Calculated properties

crystal	space group	case	theory	remark	result	observed
SnReS4	P2/m	-	r²SCAN+rVV10	-	calculated band gap 0.00 eV	-
Tl3ClBr2	P-6m2	-1.2% biaxial strain in the (0001) plane	rSCAN	-	calculated band gap 2.46 eV	-
Fe3Co3Ni4	P4mm	uniaxially strained by -1% along [001]	MEAM (force field)	-	strain-induced change in total energy 0.766 meV/atom; σ_uniaxial (tensile > 0) -2.153 GPa	-
InGa4Sb5	R3m	-1.5% uniaxial strain along [0001]	LDA	-	V/N 28.8 Å3/atom	-
RuPtS4	Cmmm	pressure: 6 GPa	PBEsol	-	electronic density of states near the Fermi level (within about 0.2 eV) 0.844 states/eV per atom	-
SnWO5	I4mm	at 6 GPa	PBE	doubtful	hole conductivity effective mass (directional harmonic mean) 1.532 m0	-
HfSnO4	R-3m	at 5 GPa	HSE06@PBE	-	calculated band gap 4.04 eV	-
PdPt3SiGe3	Pm	-	r2SCAN	doubtful: it includes the strain energy of another functional's geometry	enthalpy of formation -0.51 eV atom⁻¹	-
Cd2InGaO5	P6_3/mmc	-	HSE06@PBE	-	calculated band gap 1.62 eV	-
selenium (Se)	P3_121	-	LDA	-	calculated smallest valence-to-conduction band gap at the same k-point 0.244 eV	smallest direct gap 1.95 eV (at an unstated temperature)
VMoN2	P3m1	-	r2SCAN	-	calculated band gap 0.00 eV	-
AlBN2	Pmma	at 1.5 GPa	rev-vdW-DF2	-	longest center-to-vertex distance in the N coordination polyhedron 1.538 Å; volumetric change -4.694 %	-